DFT results

According to DFT (LDA), an atomically thin sheet of 1T-NbSe2 (2 layers) has a density of electronic states g(E) within roughly 0.2 eV on either side of the Fermi level of 0.566 states/eV per atom.
According to r2SCAN+rVV10, an atomically thin sheet of GaS [R-3m, rhombohedral] (3 layers) has an ionisation energy of 6.03 eV. Measurements on GaS (P63/mmc) find an ionisation energy of 6.5 eV.
According to MACE-MPA-0 (machine-learned potential), Sc2AsPO8 [I-4m2] has a bulk modulus of 141 GPa.
At the DFT-PBE level, a PbSnTe2(110) slab [P4/mmm, tetragonal] (13.0 Å film) shows an electron affinity χ of 3.54 eV.
At the PET-OMat-S (machine-learned potential) level, a substitutional Sn impurity at the Pb site (Sn_Pb) in cotunnite (PbCl2) (1 in 8) shows a substitutional energy of 0.46 eV.
According to MACE-MPA-0 (machine-learned potential), the neutral O vacancy (V_O) (next to 1 Si) in SnGe2SiO8 [Pmmm, orthorhombic] (36-atom cell, from the pure elements) has a defect formation enthalpy ΔH_f of 4.10 eV.
According to DFT-r2SCAN, Cu2CoSnS4 [I-42m] has a calculated maximum bandgap in the neighbourhood of the Fermi energy of 0.398 eV and a calculated ε(lowest unoccupied) − ε(highest occupied) of 0.398 eV.
According to SevenNet-l3i5 (machine-learned potential), HfZrCo2Ni2Si4 [C2/m] has a bulk modulus of 191 GPa.
At the DFT-PBEsol level, a substitutional Se impurity at the As site (Se_As) (site 2 of 2) in Ga5As4Bi [Cm, monoclinic] (1 in 12) (remark: doubtful) shows a substitutional energy of 0.21 eV.
According to DFT-PBE, MgCdZn2O4 [Amm2] has a CBM effective mass of 0.19 m0.
At the GFN1-xTB (tight binding) level, Sn3Si5 [P-43m, cubic] shows an average volume per atom of 25.6 Å³ per atom.
At the DFT-PBEsol level, a substitutional Ga impurity at the Au site (Ga_Au) in Mg3Au [P63/mmc, hexagonal] (1 in 8) shows a density of electronic states g(E) within roughly 0.4 eV on either side of the Fermi level of 0.273 states/eV per atom.
According to RPBE+D3, a neutral N vacancy (site 1 of 4) in GeSi2N4 [Cc] (28-atom cell) has a total spin moment per cell of 1 Bohr magnetons and a largest local magnetic moment (spin contribution) of 0.216 Bohr magnetons.
At the DFT-PBEsol level, In2AlGaS6 [P1] (remark: doubtful) shows a harmonic mean of the directional hole effective masses of 0.767 m0.
At the DFT-PBEsol level, a substitutional Ge impurity at the In site (Ge_In) (site 2 of 5) in In5PAs4 [Cm, monoclinic] (1 in 15) shows a calculated ε(lowest unoccupied) − ε(highest occupied) of 0.000 eV.
At the PET-OMat-S (machine-learned potential) level, ZnSiCS [R3m, rhombohedral] shows an average volume per atom of 14.2 Å³ per atom.
At the DFT-PBEsol level, the (10-10) surface of GaInN2 [R-3m] (5.4 Å film) shows a work function Φ of 4.47 eV.
At the PBE0@PBE level, Zn5S3SeTe [Cm, monoclinic] shows a calculated maximum bandgap in the neighbourhood of the Fermi energy of 1.791 eV and a calculated ε(lowest unoccupied) − ε(highest occupied) of 1.791 eV.
At the DFT-r2SCAN level, a Ru(001) slab [Fm-3m, cubic] (3.7 Å film) (remark: doubtful) shows a density of electronic states g(E) within roughly 0.2 eV on either side of the Fermi level of 1.768 states/eV per atom.
At the HSE06@PBE level, β-GaSe [P63/mmc] shows a calculated minimum direct energy gap of 1.598 eV. Experiment gives GaSe (P63/mmc) a smallest direct gap of 1.97 eV (powder, diffuse reflectance).
At the rev-vdW-DF2 level, an atomically thin sheet of B2CTe [R3m, rhombohedral] (1 layer) shows a calculated bandgap energy of 0.00 eV.
According to HSE06@PBE, a substitutional Pb impurity at the In site (Pb_In) in a sheet of InGaSe2 (1 in 8) has a calculated maximum bandgap in the neighbourhood of the Fermi energy of 0.780 eV, a calculated ε(lowest unoccupied) − ε(highest occupied) of 0.728 eV, a total spin moment per cell of 1 Bohr magnetons and a largest local magnetic moment (spin contribution) of 0.140 Bohr magnetons.
According to DFT-PBE, a rock-salt PbSe(110) slab [Fm-3m, cubic] (13.1 Å film) has an ionisation energy of 4.49 eV.
According to DFT-PBE, the (11-20) surface of TaSiC2 [P3m1] (4.8 Å film) has a density of electronic states g(E) within roughly 0.2 eV on either side of the Fermi level of 0.310 states/eV per atom.
According to HSEsol, an atomically thin sheet of SnPtS2Te2 (remark: doubtful: the step to a band edge, which was taken from another method's bands, may not hold here) has a calculated bandgap energy of 0.00 eV.
At the SCAN level, a GaAs(110) slab (16.0 Å film) (remark: doubtful: it includes the strain energy of another functional's geometry) shows a surface energy of 0.72 J/m2. When it is measured, the surface energy is 0.86 J/m² (zinc-blende, (110) face).
According to revTPSS, an atomically thin sheet of 2H-WS2 [P63/mmc, hexagonal] (1 layer) has a calculated minimum direct energy gap of 1.882 eV. When bulk WS2 (P63/mmc) is measured, the smallest direct gap is 1.98 eV (300 K, A exciton transition energy, exciton binding not added).
According to DFT-PBEsol, a Ta2WMo2(010) slab [Fmmm, orthorhombic] (9.1 Å film) has a surface energy of 2.97 J/m2.
According to DFT-PBE, ScAlO3 [R3c, rhombohedral] has a calculated bandgap energy of 4.72 eV.
At the DFT (LDA) level, a sheet of 3R-MoSe2 [R3m] (3 layers) (remark: doubtful) shows an ionisation energy of 5.25 eV.
At the revPBE level, Zr4Mo4S15Br [P3m1, trigonal] (remark: doubtful) shows a density of electronic states g(E) within roughly 0.4 eV on either side of the Fermi level of 0.266 states/eV per atom.
According to DFT-PBEsol, the neutral Ga vacancy (V_Ga) in Cu2InGaO4 [P-3m1, trigonal] (32-atom cell) has a total spin moment per cell of 2.999 Bohr magnetons and a largest local magnetic moment (spin contribution) of 0.218 Bohr magnetons.